[SevenNet-l3i5 (machine-learned potential)] Sc2AgCuCl8 (scandium silver copper chloride) (space group P-4): volume = 30.5 Å³ per atom
[DFT-r2SCAN] TiVGe4 (titanium vanadium germanide) (space group F222), ε_biax = -2.4% in the (001) plane: density of states within about 0.2 eV of the Fermi level = 0.354 states/eV per atom
[rev-vdW-DF2] intermetallic LuMg3 (space group Pm-3m): volume = 24.4 Å³ per atom
[DFT-PBEsol] Ca2SnZrO6 (calcium tin zirconium oxide) (space group Fm-3m), 10 GPa (remark: without LO-TO splitting): highest zone-center phonon = 942 cm⁻¹
[HSE06@PBE] MgZnSiO4 (space group Imma): computed smallest direct gap = 5.207 eV
[DFT-PBEsol] WMoO6 (tungsten molybdenum oxide) (space group P4cc), ε_biax = -0.5% in the (001) plane: computed band gap = 0.86 eV
[HSE06@PBE] Cd2SeTe (space group R3m): computed smallest direct gap = 0.910 eV
[DFT-PBEsol] LiZnNbO4 (lithium zinc niobium oxide) (space group P4122), ε_biax = -1% in the (100) plane: lattice constant c = 8.264 Å, density = 5.020 g/cm³, mean distance to the nearest neighbour = 1.925 Å, shortest distance from Zn to its first shell of neighbours = 1.945 Å, longest distance from Zn to its first shell of neighbours = 1.965 Å, strain normal to the (100) plane = 0.822 %; vs experiment: unstrained LiZnNbO4 (P4122): a = 6.082, c = 8.382 Å (293 K, diffraction)
[HSEsol] ScTeCl, free-standing 2D crystal, uniaxially strained by +2% along a shortest lattice vector: computed band gap = 2.91 eV
[DFT-PBE] LiBiTi2O6 (space group P4/mmm): density = 5.764 g/cm³, mean distance to the nearest neighbour = 2.087 Å, lattice constant a = 3.873 Å, lattice constant c = 7.829 Å, mean distance from the Ti site to its 6 nearest neighbours = 1.950 Å
[DFT-PBE] Zn2SSe (space group P21/m): volume = 23.3 Å³ per atom
[DFT-PBE] Hf2Ti3CN4 (space group C2/m) (remark: doubtful: it includes the strain energy of another functional's geometry): formation energy = -1.67 eV per atom
[DFT-PBE] MgZnO2 (magnesium zinc oxide) (space group P3m1), ε_biax = +0.8% in the (0001) plane: computed smallest direct gap = 1.569 eV; vs experiment: MgZnO2 (alloy, P63mc): band gap = 4.5 eV (film)
[PBEsol+U] NaCrSe2 (space group R-3m): magnetic moment = 0.75 μB per atom; vs experiment: saturation moment per atom = 0.75 μB (single crystal, in a saturating field, 2 K, SQUID magnetometry)
[DFT-PBE] La3Si2 (lanthanum silicide) (space group P4/mbm), ε_biax = -1% in the (110) plane: lattice constant a = 7.933 Å, lattice constant c = 4.396 Å, density = 5.678 g/cm³, mean distance to the nearest neighbour = 2.901 Å, shortest distance from Si to its first shell of neighbours = 2.429 Å, longest distance from Si to its first shell of neighbours = 2.478 Å; vs experiment: unstrained La3Si2 (P4/mbm): a = 7.87, c = 4.5 Å, density = 5.633 g/cm³ (X-ray)
[DFT-PBE] Li4Fe3CoO8 (lithium iron cobalt oxide) (space group R-3m), uniaxially strained by +1% along [0001]: density of states within about 0.4 eV of the Fermi level = 0.541 states/eV per atom, spin polarisation near the Fermi level = 1.59 %, largest spin moment on one atom = 3.710 μB
[DFT-r2SCAN] Ti8CN3 (space group P2/m), uniaxially strained by +1.5% along [010]: longest distance from C to its first shell of neighbours = 2.111 Å, mean transverse strain = -0.311 %
[RPBE] MoO2 (molybdenum oxide), free-standing 2D crystal: ionization energy = 6.58 eV
[PBE0@PBE] In3GaP4 (space group P-43m), -3% uniaxial strain along [110], other dimensions held: computed band gap = 1.98 eV; vs experiment: In0.75Ga0.25P (P63mc): band gap = 1.6 eV (nanostructure, 10 K, photoluminescence assigned to band-to-band emission)
[rev-vdW-DF2] Ni (space group Fm-3m): density of states within about 0.2 eV of the Fermi level = 1.667 states/eV per atom, mean Fermi velocity = 2.796 10⁵ m/s, spin polarisation near the Fermi level = -79.44 %, shear modulus (Hill average) = 95.00 GPa, Young's modulus (Hill average) = 247.2 GPa, elastic constant C11 = 284.7 GPa; vs experiment: shear modulus = 80 GPa, Young's modulus = 200 GPa (annealed), C11 = 261 GPa
[DFT-PBE] W2Se3S, free-standing 2D crystal (remark: without LO-TO splitting): highest zone-center phonon = 384 cm⁻¹
[DFT-r2SCAN] VWN2 (vanadium tungsten nitride) (space group P63/mmc) (remark: doubtful: it includes the strain energy of another functional's geometry): formation energy = -0.84 eV per atom
[DFT-PBE] Zn8S2Se3Te3 (space group Pm), ε_biax = -4.5% in the (001) plane (remark: doubtful: the gap is so narrow that the bands may be inverted): hole mass (harmonic mean over directions) = 0.209 m_e
[DFT (LDA)] berlinite AlPO4 (space group P3121), +2% biaxial strain in the (0001) plane: electron effective mass = 0.53 electron masses
[DFT-PBEsol] intermetallic Eu2InAl3 (space group R-3m): formation energy = -0.45 eV per atom
[GW (G₀W₀@PBE)] ZrPCl (space group P-4m2), 0.5 GPa: computed band gap = 1.04 eV
[DFT-PBEsol] Y2GaAlO6 (yttrium gallium aluminum oxide) (space group P-6m2): lowest optical phonon at the zone centre (negative if imaginary) = 106.3 cm⁻¹
[DFT-r2SCAN] NiAs2 (nickel arsenide) (space group Fm-3m): density of states within about 0.2 eV of the Fermi level = 0.283 states/eV per atom, mean Fermi velocity = 5.517 10⁵ m/s
[GW (G₀W₀@PBE)] cubic HfSrO3, 3 GPa: computed band gap = 5.53 eV; vs experiment: HfSrO3 (cubic perovskite, Pm-3m) at ambient pressure: band gap = 6.1 eV
[DFT-PBEsol] intermetallic Al3Sn (space group C2/m): volume = 19.3 Å³ per atom
[DFT (LDA)] ScLaLuAlO6 (space group R3): formation energy = -3.79 eV per atom
[DFT-PBE] Ti2Mo2CN3 (space group Pmm2): formation energy = -0.83 eV per atom